* WGeSi (Cmcm): PET-OMat-S (machine-learned potential) G_VRH 137.0 GPa, E_Hill 330.8 GPa
* Na4TlCl4Br (R-3m, #166): PET-OMAD-S (machine-learned potential) G_VRH 12.69 GPa, E_Hill 32.09 GPa, elastic tensor component C11 36.72 GPa, elastic tensor component C12 12.45 GPa, elastic tensor component C13 16.91 GPa, elastic tensor component C33 38.99 GPa
* Cs4Sb3AsP2 (Cm, #8): PET-OMat-S (machine-learned potential) G_VRH 4.57 GPa, E_Hill 11.73 GPa, max. Γ phonon freq. (computed cell) 357.2 cm-1, Cs4Sb3P3–Cs4Sb3As3 mixing energy (Cm endmembers as reference) 17.34 meV/atom, VRH Poisson's ratio 0.282, isotropic aggregate VP 2.007 km s⁻¹
* CdCoO2 (R-3m): PET-OMat-S (machine-learned potential) G_VRH 48.74 GPa, E_Hill 131.0 GPa, elastic tensor component C11 205.6 GPa, elastic tensor component C12 113.7 GPa, elastic tensor component C13 102.9 GPa, elastic tensor component C33 210.4 GPa
* In2CS (R3m, #160): PET-OMat-S (machine-learned potential) G_VRH 31.04 GPa, E_Hill 79.84 GPa, elastic tensor component C11 125.1 GPa, elastic tensor component C12 44.70 GPa, elastic tensor component C13 27.75 GPa, elastic tensor component C33 112.4 GPa
* MgCdZnS2O (Cmc21, #36): SevenNet-l3i5 (machine-learned potential) G_VRH 19.54 GPa, E_Hill 53.22 GPa, max. Γ phonon freq. (computed cell) 407.0 cm-1, MgCdZnO3–MgCdZnS3 mixing energy (Cmc21 endmembers as reference) 27.00 meV/atom
* Zn3CdS4 (P-43m, #215): PBEsol+D3(BJ) G_VRH 26.43 GPa, E_Hill 71.43 GPa, ZnS–CdS mixing energy (F-43m endmembers as reference) 13.97 meV/atom, VRH Poisson's ratio 0.351, isotropic aggregate VP 5.078 km s⁻¹, shear sound speed (polycrystalline) 2.430 km s⁻¹
* TaNbN2 (P-3m1): SevenNet-l3i5 (machine-learned potential) G_VRH 172.2 GPa, E_Hill 438.4 GPa, elastic tensor component C11 525.8 GPa, elastic tensor component C12 247.6 GPa, elastic tensor component C13 143.7 GPa, elastic tensor component C33 787.3 GPa
* ZrTiO4 (Pmc21): MACE-MPA-0+D3(BJ) (machine-learned potential) G_VRH 22.84 GPa, E_Hill 58.27 GPa [observed: ZrTiO4 (alloy, Pbcn): Young's modulus = 161 GPa (impulse excitation on ceramics of several porosities)]
* Y5In3O12 (P1): MACE-MPA-0 (machine-learned potential) G_VRH 56.54 GPa, E_Hill 149.6 GPa, max. Γ phonon freq. (computed cell) 562.9 cm-1, In2O3–Y2O3 mixing energy (Pbcn endmembers as reference) 6.397 meV/atom, VRH Poisson's ratio 0.323, isotropic aggregate VP 6.051 km s⁻¹
* S (elemental sulfur) (P3221, #154): PET-OMat-S+D3(BJ) (machine-learned potential) G_VRH 11.00 GPa, E_Hill 26.59 GPa, VRH Poisson's ratio 0.208 [observed: S (Fddd): Young's modulus = 19.5 GPa; S (amorphous, glassy): shear modulus = 2.1 GPa (273 K), Poisson's ratio = 0.379 (273 K)]
* B2 AlCo: PET-MAD-S 1.6 (machine-learned potential) G_VRH 143.5 GPa, E_Hill 331.9 GPa, elastic tensor component C11 321.3 GPa, elastic tensor component C12 80.88 GPa, elastic tensor component C44 161.5 GPa, VRH Poisson's ratio 0.157 [observed: Young's modulus = 294 GPa (B2)]
* Al2PSb (C2, #5): PET-MAD-S 1.6 (machine-learned potential) G_VRH 35.43 GPa, E_Hill 89.47 GPa
* Mg2CdZn2CuO6 (Cm, #8): MACE-MPA-0 (machine-learned potential) G_VRH 31.97 GPa, E_Hill 87.70 GPa, max. Γ phonon freq. (computed cell) 530.2 cm-1, Mg2CdZn3O6–Mg2CdCu3O6 mixing energy (Cm endmembers as reference) 5.065 meV/atom, VRH Poisson's ratio 0.372, isotropic aggregate VP 5.696 km s⁻¹
* AlGa3P4 (P-43m, #215): GFN1-xTB (tight binding) G_VRH 38.13 GPa, E_Hill 96.71 GPa, max. Γ phonon freq. (computed cell) 361.9 cm-1, GaP–AlP mixing energy (F-43m endmembers as reference) -34.49 meV/atom, VRH Poisson's ratio 0.268, empirically estimated Vickers hardness 5.757 GPa
* Zr2HfTiGe4Si4 (C2): PET-OMat-S (machine-learned potential) G_VRH 81.93 GPa, E_Hill 199.5 GPa, max. Γ phonon freq. (computed cell) 338.1 cm-1, ZrTiGe2Si2–ZrHfGe2Si2 mixing energy (C2 endmembers as reference) 0.254 meV/atom, VRH Poisson's ratio 0.218, isotropic aggregate VP 5.845 km s⁻¹